Calculated properties

Task: estimate the GFN1-xTB (tight binding) result for B incorporated on the C sublattice (site 1 of 5) in SiC (P3m1) (1 of 20 replaced).
Answer: theoretical largest Eg near the Fermi energy 1.631 eV and theoretical E_LUMO − E_HOMO 0.000 eV
When undoped SiC (8H, P63mc) is measured, the band gap is 2.86 eV (indirect, exciton gap).

Q: What does DFT (PBEsol) give for Ge incorporated on the As sublattice (next to 4 Ga) in ordered Ga₀.₇₅Al₀.₂₅As (Amm2) (with 6.25% germanium)?
A: The theoretical largest Eg near the Fermi energy is 0.504 eV and the theoretical E_LUMO − E_HOMO is 0.000 eV.
In the lab, Ga0.75Al0.25As (alloy, F-43m) shows a band gap of 1.81 eV (film, 300 K, direct, reflectivity).

Task: estimate the r2SCAN meta-GGA result for hexagonal CdTe.
Answer: theoretical largest Eg near the Fermi energy 1.210 eV and theoretical E_LUMO − E_HOMO 1.210 eV
In experiments on CdTe (P63mc), the band gap is 1.47 eV (film, UV-Vis absorption).

Q: What does r2SCAN meta-GGA give for a neutral Ga-on-Y antisite defect in YGaO₃ (R32) (calculated in a cell of 40 atoms)?
A: The theoretical largest Eg near the Fermi energy is 3.571 eV and the theoretical E_LUMO − E_HOMO is 3.571 eV.